Simulation summary

MnZrI6 in P-31c, trigonal by r²SCAN+U+rVV10 => average Bader volume of Mn 13.4 Å3, average Bader volume of Zr 14.2 Å3, average Bader volume of I 45.6 Å3
NiCuAl2 in P4/mmm, tetragonal by r2SCAN => elastic tensor component C11 211 GPa, elastic tensor component C12 131 GPa, elastic tensor component C13 131 GPa, elastic tensor component C33 202 GPa, elastic tensor component C44 126 GPa, elastic tensor component C66 125 GPa
Y3Cu4Sn4 in Immm, orthorhombic by r2SCAN => plasma frequency 3.15 eV, rms Fermi velocity ⟨v_F²⟩^(1/2) 6.45 ×10⁵ m/s, product of resistivity and mean free path 33.8 ×10⁻¹⁶ Ω m², minimum plasma energy ħω_p 2.50 eV, maximum plasma energy ħω_p 3.81 eV, ρ0λ along the best axis 24.3 ×10⁻¹⁶ Ω m²
Ba3Sn2P4 in P21/c, 119Sn Mössbauer spectrum by r²SCAN+rVV10 => ⟨δ⟩ relative to CaSnO3 or SnO2 1.75 mm/s
EuTl3 in P63/mmc, hexagonal by r2SCAN => occupation n_6p per Tl atom 1.7, band center ε_6p − EF of occupied Tl states -2.56 eV
rubidium tetrafluoroborate (RbBF4) in Cmcm, orthorhombic by r²SCAN with spin–orbit coupling => valence-band spin splitting 0.00 meV, coefficient α of the SOC-induced valence-band spin splitting 0.00 eV Å, conduction-band spin splitting 0.00 meV, spin-splitting coefficient α for conduction electrons 0.00 eV Å
Y3CuAu2Cd2In in Amm2 by r2SCAN => occupation n_4d per Cd atom 9.9, band center ε_4d − EF of occupied Cd states -8.98 eV, occupation n_5s per In atom 1.3, band center ε_5s − EF of occupied In states -5.83 eV, occupation n_5p per In atom 2.7, band center ε_5p − EF of occupied In states -2.53 eV
MnP2O7 in P-1, triclinic by r²SCAN+U shifted to the HSE06 gap => zero-frequency electronic refractive index 1.88, clamped-ion dielectric permittivity ε(∞) 3.54, n(589 nm) 1.95, long-wavelength birefringence 0.079, birefringence at 589 nm 0.099, Abbe coefficient 15
SmZnAsO in P4/nmm, tetragonal by r2SCAN (remark: 4f levels left out) => calculated electronic band gap 1.4 eV; vs experiment: band gap = 1.9 eV (optical)
Fe3Rh4 in I4/mmm, tetragonal by r2SCAN => absorption cross section per unit volume of a small sphere in water from 400 to 700 nm 12 μm²/μm³, absorption cross section per unit volume of a small sphere in water from 700 to 1350 nm 3.3 μm²/μm³
AgNb(PO4)2 in C2/m, monoclinic by r²SCAN with spin–orbit coupling => valence-band spin splitting 0.00 meV, coefficient α of the SOC-induced valence-band spin splitting 0.00 eV Å, conduction-band spin splitting 0.00 meV, spin-splitting coefficient α for conduction electrons 0.00 eV Å
Sr2Ir2In in C2/c by r2SCAN => g(EF) 0.53 per eV per atom
Mg3Pt2Ga4 in C2/m, monoclinic by r2SCAN (remark: metallic, and in good metals electrons carry most of the heat) => B/G ratio 2.43, P-wave velocity VP 4.35 km/s, speed of sound (transverse waves) 2.24 km/s, vm 2.51 km/s, T_Debye 292 K, κL,min 0.75 W m-1 K-1
Sc8IrZn2 in C2/m by r2SCAN => elastic tensor component C46 0.8 GPa
La6Se5 in C2/m, monoclinic by r²SCAN+rVV10 => bulk modulus K 64 GPa
Ba2SnBi2 in Immm, orthorhombic by HSE06 => calculated band gap with SOC 0.00 eV
Sn4GeSe6 in Cc, monoclinic by r²SCAN+rVV10 => DOS effective mass md* of the conduction band 1.7 m0, effective density of states at the conduction band edge at room temperature 5.5e+19 per cm³, energy distance from the lowest conduction band to the next 0.25 eV, effective hole mass 0.46 m0, density of states effective mass of holes 1.6 m0, effective density of states in the valence band at room temperature 5e+19 per cm³
Sm3Os2O10 in P-1, triclinic by r2SCAN => occupation n_5d per Sm atom 1.1, band center ε_5d − EF of occupied Sm states -4.19 eV, occupation n_5d per Os atom 5.2, band center ε_5d − EF of occupied Os states -5.56 eV, occupation n_2p per O atom 4.8, band center ε_2p − EF of occupied O states -3.76 eV
In2Sn in Fm-3m by r2SCAN => unscreened free-carrier plasma energy ħω_p 4.74 eV, lowest bulk plasmon energy 11.62 eV, negative of the ratio of the real to the imaginary part of the permittivity at 633 nm 0.65, solar absorptivity of the opaque material 25 %, light transmittance τv of a 10 nm layer 18 %, mean imaginary part of the interband dielectric function from 800 to 2500 nm 81
K2LiGeCl5 in Cmc21 by r²SCAN+rVV10 => hole effective mass along c 1.4 m0, m*h,a 1.8 m0
calcium bismuth tantalate (CaBi2Ta2O9) in Cmc21, orthorhombic by r2SCAN => average Bader volume of Ca 11.1 Å3, average Bader volume of Bi 19.0 Å3, average Bader volume of Ta 9.1 Å3, average Bader volume of O 13.3 Å3
Cu2CrSe4 in I-42m by r²SCAN+rVV10 => DOS effective mass md* of the conduction band 1.6 m0, effective density of states at the conduction band edge at room temperature 4.9e+19 per cm³, energy distance from the lowest conduction band to the next 0.04 eV, effective hole mass 0.79 m0, density of states effective mass of holes 2.6 m0, effective density of states in the valence band at room temperature 1e+20 per cm³
YHfRh2 in P4/mmm, tetragonal by r2SCAN => maximum ρλ over the transport axes 14.1 ×10⁻¹⁶ Ω m²
Nb2NiSe2S4 in C2/m, monoclinic by r²SCAN+rVV10 => unscreened free-carrier plasma energy ħω_p 2.27 eV, minimum unscreened plasma energy over polarizations 0.32 eV, lowest bulk plasmon energy 21.18 eV, solar absorptivity of the opaque material 63 %, light transmittance τv of a 10 nm layer 41 %, spectral extent of optical hyperbolicity 0.55 eV